Simulation summary

Measurements on CoF3 (R-3c) find a volume of 12.09 Å³/atom (diffraction). When CoF3 in C2/m, no. 12 is calculated with r²SCAN+U, the average volume per atom is 16.6 Å³ per atom.
When TaWB4 in P-6m2 is calculated with DFT (r2SCAN), the average volume per atom is 10.0 Å³ per atom.
When Ba2Al6S11 in P1, no. 1 is calculated with HSEsol, the average volume per atom is 22.4 Å³ per atom.
When Na3Nb(O2)4 in I-42m is calculated with DFT (r2SCAN), the average volume per atom is 12.2 Å³ per atom.
In the lab, CrNiAs (P-62m) shows a volume of 13.09 Å³/atom (diffraction). When CrNiAs in P-62m, no. 189 is calculated with DFT (r2SCAN), the average volume per atom is 13.5 Å³ per atom.
We ran DFT (r2SCAN) on Au4TlIn4 in I422 and found that its average volume per atom is 26.0 Å³ per atom.
When ordered Sr0.5Ca0.5Zn in Pmmn, no. 59 is calculated with DFT (r2SCAN), the average volume per atom is 28.8 Å³ per atom.
We ran DFT (r2SCAN) on Co2InSe4 in Pmn2_1, no. 31 and found that its average volume per atom is 24.5 Å³ per atom.
When Sr2MnPtO6 in Fm-3m, no. 225 is calculated with DFT (r2SCAN), the average volume per atom is 11.8 Å³ per atom.
We ran r²SCAN+rVV10 on Cs3SbTe4 in I-43m, no. 217 and found that its average volume per atom is 46.5 Å³ per atom.
When Ca4Mn4ScO11 in P1, no. 1 is calculated with r²SCAN+U, the average volume per atom is 11.7 Å³ per atom.
When ThV2O6 in P4/mmm is calculated with DFT (r2SCAN), the average volume per atom is 12.1 Å³ per atom.
When YMnPO in P4/nmm, no. 129 is calculated with DFT (r2SCAN), the average volume per atom is 16.2 Å³ per atom.
Experiment gives CeNiAl4 (Cmcm) a volume of 18.17 Å³/atom (diffraction). When CeNiAl4 in Cmcm, no. 63 is calculated with DFT (PBE), the average volume per atom is 17.7 Å³ per atom.
We ran DFT (r2SCAN) on GaAlS3 in Cc, no. 9 and found that its average volume per atom is 21.9 Å³ per atom.
We ran r²SCAN+rVV10 on BaPtHg in P6_3/mmc, no. 194 and found that its average volume per atom is 27.7 Å³ per atom.
When BaAu2SnS4 in C222_1, no. 20 is calculated with DFT (PBE), the average volume per atom is 26.9 Å³ per atom.
When K2LiVBr6 in C2/m, no. 12 is calculated with r²SCAN+rVV10, the average volume per atom is 28.3 Å³ per atom.
We ran r²SCANh on LuHfSbO6 in P2 and found that its average volume per atom is 11.6 Å³ per atom.
When CaIn2SnSb4 in I-4, no. 82 is calculated with DFT (r2SCAN), the average volume per atom is 37.6 Å³ per atom.
When CsBaP in F-43m is calculated with DFT (r2SCAN), the average volume per atom is 41.9 Å³ per atom.
We ran DFT (PBE) on Fe2Pd3Pt3 in Pmmm, no. 47 and found that its average volume per atom is 14.8 Å³ per atom.
We ran DFT (r2SCAN) on Mn2Ni4CuSb in I4/mmm, no. 139 and found that its average volume per atom is 12.8 Å³ per atom.
When Fe13Ge3 in Pm-3m, no. 221 is calculated with DFT (r2SCAN), the average volume per atom is 12.0 Å³ per atom.